DFT results

We ran LDA on SiCO4 in Cmmm (at 5 GPa) (remark: doubtful) and found that its calculated band gap is 2.16 eV. When TiN in P63/mmc is calculated with PBEsol, the lattice constant a is 2.906 Å, the lattice constant c is 10.50 Å, the density is 5.352 g/cm³ and the mean distance to the nearest neighbour is 2.119 Å. Measurements on TiN (cubic, Fm-3m) find a density of 5.4 g/cm³ (293 K). When Cu3Au-type TiPt3 is calculated with MACE-MPA-0 (machine-learned potential), the volume is 15.3 Å³ per atom. When TiPt3 (Pm-3m) is measured, the volume is 14.80 Å³/atom (diffraction). When a 2D form of ordered Sb2Se0.5Te2.5 is calculated with PBE, the lattice constant a is 4.267 Å, the lattice constant b is 7.395 Å, the mean distance to the nearest neighbour is 3.023 Å, the height between the outermost atoms is 7.412 Å, the shortest distance from Se to its first shell of neighbours is 3.056 Å and the longest distance from Se to its first shell of neighbours is 3.116 Å. When SiS2 in C2 is calculated with r2SCAN, the volume is 25.9 Å³ per atom. When SiS2 (I-42d) is measured, the volume is 21.34 Å³/atom (diffraction). We ran PBE+U on Cu2GaAlO4 in P-3m1 and found that its volume is 10.9 Å³ per atom. We ran PET-OMat-S (machine-learned potential) on Cs2LiBiBr6 in P4/mmm and found that its volume is 39.1 Å³ per atom. We ran MACE-MPA-0 (machine-learned potential) on Ta3Al3C5 in P63/mmc (uniaxial [1-100] strain of +1%) and found that its volume is 11.3 Å³ per atom. When ordered W0.5Mo0.5O3 in Fm-3m ((001) in-plane biaxial strain of -1.2%) is calculated with r2SCAN, the energy relative to the unstrained cell is 8.515 meV/atom and the mean in-plane stress, positive in tension is -8.438 GPa. We ran r2SCAN+rVV10 on LaB6 in Pm-3m and found that its formation energy is -0.63 eV per atom. In experiments on it, the formation enthalpy is -400.4 kJ/mol, or -0.5928 eV/atom (298 K, solution calorimetry in Pt). When Mn3PtTe4 in C2/m (FM) is calculated with PBEsol, the net magnetic moment is 1.28 μB per atom. When Ca3CdF8 in Cmmm (uniaxial [001] strain of -2%) is calculated with PBE, the calculated band gap is 5.04 eV. We ran r2SCAN on ScCdInO4 in R3m and found that its hole mass (harmonic mean over directions) is 2.175 m_e. When Co2PtNi2 in R3m ((0001) in-plane biaxial strain of +1.2%) is calculated with PBEsol, the volume is 11.8 Å³ per atom. We ran SevenNet-l3i5 (machine-learned potential) on Li3Al2Bi2 in C2/m (+2% (010) biaxial strain, out-of-plane dimension fixed) (remark: doubtful: it relaxed to a cell whose proportions differ from the given one's by over 8%) and found that its energy relative to the unstrained cell is 4.534 meV/atom and its mean in-plane stress, positive in tension is 1.417 GPa. We ran SevenNet-l3i5 (machine-learned potential) on TaP in Fm-3m (remark: without LO-TO splitting) and found that its highest zone-center phonon frequency is 259 cm⁻¹. Measurements on TaP (non-centrosymmetric body-centred tetragonal (NbAs type), I41md) find a highest zone-centre phonon of 410.9 cm⁻¹ (single crystal, 300 K, polarized micro-Raman). When BaSnGe3O9 in P-6c2 (+1.2% biaxial strain in the (10-10) plane) is calculated with PBEsol, the energy relative to the unstrained cell is 2.021 meV/atom and the mean in-plane stress, positive in tension is 1.947 GPa. When ScInSi2O7 in C2 ([010], [001] shear strain component = +3%) is calculated with PBE, the calculated band gap is 3.47 eV. When GaTaC2 in P63mc is calculated with SevenNet-l3i5 (machine-learned potential), the elastic constant C44 is 60.58 GPa. We ran SevenNet-0 (machine-learned potential) on HfGeO4 in Cmmm ((001) in-plane biaxial strain of -1%) and found that its volume is 11.1 Å³ per atom. When unstrained HfGeO4 (I41/a) is measured, the volume is 10.34 Å³/atom (diffraction). When Al3FeCo2Ni2 in I4mm is calculated with EAM (force field), the volume is 12.7 Å³ per atom. We ran SevenNet-0+D3(BJ) (machine-learned potential) on ordered Zr0.5Ti0.5O2 in Cmmm ((100) in-plane biaxial strain of -1.6%) and found that its volume is 11.6 Å³ per atom. We ran HSE06@PBE on ordered Sn0.5Si0.5O2 in Cmmm ((100) in-plane biaxial strain of +0.8%) and found that its calculated band gap is 3.52 eV. When TaC in P63mc is calculated with revPBE, the density of states within about 0.4 eV of the Fermi level is 0.368 states/eV per atom. When Pb2Si4C3Ge3 in P3m1 (pressure: 1 GPa) is calculated with rev-vdW-DF2, the density of states within about 0.4 eV of the Fermi level is 0.219 states/eV per atom. When a sheet of HfS2 (+3% biaxial strain in its plane) is calculated with r2SCAN, the ionization potential is 6.94 eV. We ran MACE-MPA-0 (machine-learned potential) on MoRuN2 in P-3m1 and found that its bulk modulus is 317 GPa. When In3Ga2P5 in I-4m2 (+2.4% uniaxial strain along [100], other dimensions held) is calculated with PBE, the mean electron effective mass is 0.05 electron masses. When LaPd2Sb2 in P4/nmm ((100) in-plane biaxial strain of +0.5%) is calculated with PBEsol, the density of states within about 0.2 eV of the Fermi level is 0.373 states/eV per atom, the energy relative to the unstrained cell is 0.341 meV/atom and the mean in-plane stress, positive in tension is 0.479 GPa. We ran PET-OMat-S (machine-learned potential) on ordered Ta0.5Nb0.5N in Imm2 (Imm2 configuration, 58% heteroatomic pairs) and found that its bulk modulus is 332 GPa. When BVO4 in Cmmm (pressure: 15 GPa) is calculated with r2SCAN, the density of states within about 0.2 eV of the Fermi level is 0.097 states/eV per atom. We ran MACE-MPA-0 (machine-learned potential) on NbTi2Mo3N6 in P3m1 (pressure: 2.5 GPa) and found that its volume is 10.1 Å³ per atom.